crystal, space group, system, experiment, method, remark, result
Sr-Li-Zn compound SrLi₆Zn₄, "P6̄m2, No. 187", -, -, r2SCAN+rVV10+SOC, -, V/N 19.2 Å^3/atom
Mn₂Ir₂Co₂GaSi, "P4̄m2, No. 115", -, -, PBEsol, -, magnetic moment 1.13 μB/atom
B₄P₂NSb, "P3m1, No. 156", -, -, HSE12, -, calculated bandgap energy 0.00 eV
Ti-Ag compound Ti₂Ag, "I4/mmm, No. 139", +1.5% strain applied along the [100] axis, -, WC, -, DOS within ~0.2 eV of EF 0.646 states/eV per atom; mean magnitude of the group velocity on the Fermi surface 3.431 10⁵ m/s
calcium plutonium oxide CaPuO₄, "R3̄m, No. 166", -, -, r2SCAN, -, maximum spin magnetic moment on a single atom 2.638 μB
ScPd2Ga4, R-3m, -, -, HSE12s, -, calculated bandgap energy 0.00 eV
BaSrRu2O6, P63/mmc, at 4 GPa, -, PBEsol+DMFT, -, largest local d moment surviving at long times in the paramagnet 0.658 μB; maximum equal-time d-shell moment 1.645 μB; QP mass enhancement 1.731
CaWMnP2, I-4m2, +2% uniaxial strain along [100], -, r2SCAN, doubtful, strain energy 1.360 meV/atom; longitudinal stress in uniaxial tension (+) or compression (−) 1.126 GPa
W-Co-Ni-Cu compound W₂CoNi₄Cu, "P4/mmm, No. 123", -, -, SevenNet-0 (machine-learned potential), without LO-TO splitting, maximum zone-center phonon frequency (no LO-TO splitting) 234 cm-1
La₄Y₂Ge₃Se₃, "C2/m, No. 12", -, -, PET-OMat-S (machine-learned potential), -, V/N 28.3 Å^3/atom
calcium indium iodide CaInI₃, "R3m, No. 160", -, -, DD-r2SCANH, -, calculated lowest direct bandgap 5.193 eV
Mg-Ti-Ir-Ga compound MgTiIrGa, "F4̄3m, No. 216", -, -, PET-OMAD-S (machine-learned potential), -, frequency of the lowest Γ-point optical mode (negative values denote imaginary frequencies) 147.1 cm-1
Lu-Fe compound Lu₂Fe₁₇, "R3̄m, No. 166", -, -, BEEF-vdW, doubtful: it includes the strain energy of another functional's geometry, formation energy 0.04 eV per atom
monoclinic Ba₂BiTaO₆, -, -1.5% equibiaxial strain in (010), "Ba2BiTaO6 (R-3): band gap = 3.2 eV (film, 40 nm, optical absorption)", CAM-B3LYP, -, calculated bandgap energy 6.47 eV
SnPtSSe₃, "P3m1, No. 156", -, -, r2SCAN+rVV10, -, calculated lowest direct bandgap 1.275 eV
Nb-V-Pd-In compound Nb₂V₂PdIn, "Cmm2, No. 35", -0.8% strain applied along the [010] axis, -, r2SCAN, -, lattice constant a 3.378 Å; b-axis lattice constant 13.61 Å; unit-cell parameter c 8.508 Å; mass per unit volume 8.643 g/cm3; average nearest-neighbor distance 2.660 Å; shortest Pd nearest-neighbour distance 2.677 Å